DFT results

Formula, Space group, System, Theory, Remark, Calculated Eg [eV], experiment
Cu2AgAsSe4, I-42m, fixed AgCu2SbSe4 cell, GGA-PBEsol, -, 0.0, -
tungsten monocarbide (WC), P6_3/mmc, fixed WN cell, mBEEF, -, 0.0, "unstrained WC (P-6m2): band gap 0 eV (a metal, no gap)"
VTlBa2O6, R-3, -, HSE, doubtful, 2.6, -
Al3Pt2, P-3m1, +2.25% [0001]/[1-100] shear strain, rev-vdW-DF2, -, 0.0, -
GaAs, P63/mmc, on the lattice of AlAs, HSE, -, 0.0, unstrained GaAs (phase not stated): band gap 1.42 eV (crystalline material)
RhPbRbF6, F-43m, -, GGA-PBEsol, -, 1.8, -
elemental nitrogen (N), P6_3/mmc, -, HSE06+D3, -, 9.2, "N2 (Pa-3): optical gap 8.5 eV (film, 6 K, VUV absorption)"
Sc2MgGeN4, I-42m, uniaxial [100] strain of -0.5%, GLLB-SC, -, 4.9, -